First-principles data

Fe2PtNi (space group P2/m, #10), [010] axis strained uniaxially by +1.5% by PBE => lattice constant a 4.440 Å, lattice constant b 2.703 Å, lattice constant c 4.498 Å, density 11.81 g/cm³, mean distance to the nearest neighbour 2.599 Å, shortest distance from Ni to its first shell of neighbours 2.599 Å
strontium magnesium fluoride (SrMgF4) (space group Cmc21, #36), (001) plane strained biaxially by +2%, remaining dimensions unchanged by PBE => electron effective mass 0.54 electron masses
ordered Ga0.75Al0.25N (space group P3m1, #156) by PET-OMAD-S (machine-learned potential) => lowest optical phonon at the zone centre (negative if imaginary) 102.8 cm⁻¹
HfSi3C4 (space group P3m1), at 20 GPa by GFN1-xTB (tight binding) => volume 11 Å³ per atom
SnMgS2 (space group I4mm, #107) by PBE+D3(BJ) => lowest optical phonon at the zone centre (negative if imaginary) 50.77 cm⁻¹, mean electronic relative permittivity 11.67, long-wavelength refractive index (mean over directions) 3.417
InBSb2 (space group P3m1) by PBEsol => volume 25 Å³ per atom
AgCuAl3 (space group P3m1, #156), under biaxial strain of -0.8% in the (0001) plane by PET-OMat-S (machine-learned potential) => volume 16 Å³ per atom
TaNbCN (space group P3m1, #156) by PET-OMAD-S (machine-learned potential) => formation energy -0.8 eV per atom
Pb2FeNbO6 (space group Pmm2, #25), antiferromagnetic order between adjacent (001) planes by B3LYP (remark: doubtful: the step to a band edge, which was taken from another method's bands, may not hold here) => calculated band gap 2.2 eV; vs lab value: PbFe0.5Nb0.5O3 (perovskite, Cm): band gap = 2.55 eV (powder, UV-Vis spectroscopy)
ordered Ba0.5Sr0.5HfO3 (space group I-42m, #121), under biaxial strain of -2% in the (110) plane by PET-OMAD-S (machine-learned potential) => energy relative to the unstrained cell 13.48 meV/atom, mean in-plane stress, positive in tension -8.056 GPa
cadmium metastannate (CdSnO3) (space group C2/m, #12), under biaxial strain of -3.6% in the (001) plane by PBEsol => lattice constant a 13.44 Å, lattice constant b 3.171 Å, lattice constant c 6.587 Å, density 6.792 g/cm³, mean distance to the nearest neighbour 2.053 Å, shortest distance from O to its first shell of neighbours 1.956 Å; vs lab value: unstrained CdSnO3 (perovskite type, Pnma): density = 7.615 g/cm³ (X-ray cell volume)
CrNbS4 (space group Cmmm, #65), [001] axis strained uniaxially by +1% by PBEsol => volume 18 Å³ per atom
Y3Co3As4 (space group I-43d, #220) by PBE => volume 18 Å³ per atom
MgCd2Se3 (space group I-4m2) by HSE06@PBE => calculated smallest direct gap 1.876 eV
antifluorite beryllium carbide, under biaxial strain of +0.8% in the (110) plane by HSE06@PBE => calculated band gap 1.9 eV
Sr6PbSnO2 (space group P4/mmm, #123), [100] axis strained uniaxially by +1% by MACE-MPA-0+D3(BJ) (machine-learned potential) => energy relative to the unstrained cell 0.666 meV/atom, uniaxial stress, positive in tension 0.784 GPa